Task: estimate the HSE06@PBE result for Cd7HgS8 (Cm) (+2% biaxial strain in the (010) plane).
Answer: calculated band gap 1.72 eV

Q: What does vdW-DF-C09 give for orthorhombic AgFeO2 (Cmcm) (+1% uniaxial strain along [100])?
A: The magnetic moment is 0.00 μB/atom.

Task: estimate the MACE-MPA-0 (machine-learned potential) result for InBi (R-3m).
Answer: volume 30.4 Å³/atom
Experiment gives InBi (P4/nmm) a volume of 29.88 Å³/atom (diffraction).

Q: What does DFT (LDA) give for rhombohedral AlGaO3 (R3c)?
A: The calculated smallest direct gap is 4.273 eV.
In the lab, AlGaO3 (alloy, R-3c) shows a band gap of 6.45 eV (film, XPS energy-loss onset).

Q: What does r²SCAN+rVV10 give for a sheet of Mo3S5Te (remark: doubtful)?
A: The electron affinity is 3.67 eV.

Q: What does DFT (LDA) give for monoclinic AlB2N2Sb (Cm)?
A: The volume is 15.1 Å³/atom.

Task: estimate the DFT (PBE) result for orthorhombic CoNiPdPt (Pmmm).
Answer: density of states within about 0.2 eV of the Fermi level 1.349 states/eV per atom, mean Fermi velocity 2.874 10⁵ m/s, spin polarisation near the Fermi level -68.15 % and largest spin moment on one atom 1.917 μB

Q: What does MEAM (force field) give for monoclinic Fe2MnNi (C2/m) (+2% biaxial strain in the (001) plane, other dimensions held)?
A: The energy relative to the unstrained cell is 9.782 meV/atom and the mean in-plane stress, positive in tension is 6.299 GPa.